First-principles data

Formula  Symmetry  Case  Functional  Volume [Å3/atom]  experiment
ScAl2Ga2N5  Imm2  -  vdW-DF-C09  12  -
Cu2I4BrCl  Pm  -  PBEsol+D3  29  -
LaNiRhSn2  P4/nmm  -  PET-OMat-S (machine-learned potential)  21  -
S (elemental sulfur)  Cmcm  3 GPa  rev-vdW-DF2  21  S (Fddd) at ambient pressure: volume = 26.15 Å³/atom (293 K, diffraction)
NiPdZn10  Imm2  uniaxial strain ε = +2.25% along [010]  MACE-MPA-0 (machine-learned potential)  14  -
SrScS2  R-3m  -  PET-OMat-S (machine-learned potential)  22  -
Cd8S6TeSe  Pm  -  PET-OMAD-S (machine-learned potential)  26  -
KCuH3  P63/mmc  -  HSE06  13  -
Ba3Ca2Nb4O15  P3m1  -  HSE06  14  -
Ti3PtSi4  Pm  -1.5% uniaxial strain along [001]  PBEsol  14  -
Ru2PtGa3  P4/mmm  -  SevenNet-0 (machine-learned potential)  14  -
H5AsCl2  Imm2  -  r²SCAN+D3(BJ)  19  -
Sn4GeS4Se6  P3m1  uniaxial strain ε = +1.2% along [0001]  rev-vdW-DF2  24  -
HfZrTi2Pd2  I4/mmm  ordered I4/mmm structure with 100% unlike-atom pairs  r²SCAN  18  -
Y2Cr2C3  C2/m  +2% biaxial strain parallel to (001)  PBEsol  13  -
CoSc2O  R-3m  uniaxial strain ε = -3% along [0001]  PBEsol  13  -
Ba6SSe3Te2  C2/m  -0.8% biaxial strain parallel to (100)  PET-OMat-S+D3(BJ) (machine-learned potential)  37  -
WS2  P-6m2  at 4.5 GPa  rev-vdW-DF2  18  WS2 (R3m) at ambient pressure: volume = 17.74 Å³/atom (diffraction)
Ga2Al5P7  R3m  +2% uniaxial strain along [11-20]  PBEsol  21  -
SrCuTeF  P4/nmm  -  SevenNet-0 (machine-learned potential)  21  -
Y5HfN6  C2/m  -  r²SCAN  14  -
Sn2Ge5Si  Pmm2  -  PBEsol  25  -
Ni2AuIn4  R-3m  -  PBEsol  19  -
Ti3Nb2V2N7  R3m  10 GPa  GFN1-xTB (tight binding)  8  -
NiNa2CuO4  P2/m  -  r²SCAN  10  -
K2PdH6  Fm-3m  -  HSE06  15  -
SbAs5S3Se6  Cm  uniaxial strain ε = +3% along [100]  rev-vdW-DF2  23  -
CCl3F3Ge  C2/m  -  r²SCAN+D3(BJ)  22  -
Mn2N (dimanganese nitride)  P-31m  -  MACE-MPA-0 (machine-learned potential)  10  -
CaCoNi3O8  R-3m  -  PBEsol  11  -
In2ScN3  P3m1  -  PET-OMat-S (machine-learned potential)  16  -
La4AuAg2Ga  R-3m  -  r²SCAN  27  -